DFT results

Calculations on tetragonal strontium magnesium tungstate (-3% biaxial strain in the (001) plane) with GGA-PBEsol (remark: doubtful) yield a hole mass (harmonic mean over directions) of 9.151 m_e.
Calculations on orthorhombic ordered W0.75Mo0.25O3 (Pmm2) (+1.6% biaxial strain in the (001) plane, other dimensions held) with GGA-PBEsol yield a lowest optical phonon at the zone centre (negative if imaginary) of -284.0 cm⁻¹.
With MACE-MPA-0 (machine-learned potential), we obtain for cubic VZr (Pm-3m) a volume of 18.5 Å³/atom.
With rev-vdW-DF2, we obtain for hexagonal boron monophosphide (P6_3/mmc) a volume of 15.9 Å³/atom. In the lab, BP (F-43m) shows a volume of 11.77 Å³/atom (diffraction).
With GGA-PBEsol, we obtain for MgZnO2 (Ima2) a lattice constant a of 6.445 Å, a lattice constant b of 6.426 Å, a lattice constant c of 9.159 Å, a density of 4.261 g/cm³, a mean distance to the nearest neighbour of 1.969 Å and a shortest distance from O to its first shell of neighbours of 1.960 Å.
With GGA-PBEsol, we obtain for a 2D sheet of ordered Sn0.5Ge0.5Sb2Te4 (+2% uniaxial strain along a shortest lattice vector) an electron effective mass of 0.10 m_e.
Calculations on rock-salt ScS (Fm-3m) with LDA yield a bulk modulus of 119 GPa.
Calculations on L10 AuAg (+3% uniaxial strain along [100], other dimensions held) with EAM (force field) yield an energy relative to the unstrained cell of 8.572 meV/atom and a uniaxial stress, positive in tension of 5.066 GPa.
Calculations on Pb2NbTiO6 (P4/mmm) with SevenNet-0 (machine-learned potential) yield a volume of 13.3 Å³/atom.
With MACE-MPA-0 (machine-learned potential), we obtain for trigonal ordered Mg0.375Hg0.625S0.875Se0.125 (P3m1) (remark: without LO-TO splitting) a highest zone-center phonon of 339 cm-1.
With PET-OMAD-S (machine-learned potential), we obtain for trigonal Y3Si2Cl (P-3m1) (remark: without LO-TO splitting) a highest zone-center phonon of 304 cm-1.
Calculations on orthorhombic ordered Sn0.75Ge0.25O2 (Pmmm) (-1.5% biaxial strain in the (001) plane) with PET-OMat-S (machine-learned potential) yield a volume of 11.6 Å³/atom.
Calculations on purple plague (AuAl2) (Fm-3m) (-1.5% uniaxial strain along [001]) with EAM (force field) yield a lowest optical phonon at the zone centre (negative if imaginary) of 161.7 cm⁻¹.
With PET-OMAD-S (machine-learned potential), we obtain for rhombohedral LaSr4 (R-3m) a shear modulus (Hill average) of 6.84 GPa, a Young's modulus (Hill average) of 17.69 GPa, an elastic constant C11 of 28.93 GPa, an elastic constant C12 of 10.74 GPa, an elastic constant C13 of 4.56 GPa and an elastic constant C33 of 30.88 GPa.
Calculations on LuIn3 (Pm-3m) with r2SCAN+D3(BJ) yield a Poisson's ratio (Hill average) of 0.303, a longitudinal speed of sound in a polycrystal of 3.351 km/s, a transverse speed of sound in a polycrystal of 1.781 km/s and an elastic Debye temperature of 207.3 K. Experimentally, it has a Debye temperature of 151 K (single crystal, Grüneisen-Bloch fit to resistivity).
Calculations on trigonal Ge2BiAsTe5 (P3m1) (P3m1 order with 40% unlike pairs) with LDA (remark: doubtful: the gap is so narrow that the bands may be crossed or inverted) yield a computed band gap of 0.12 eV.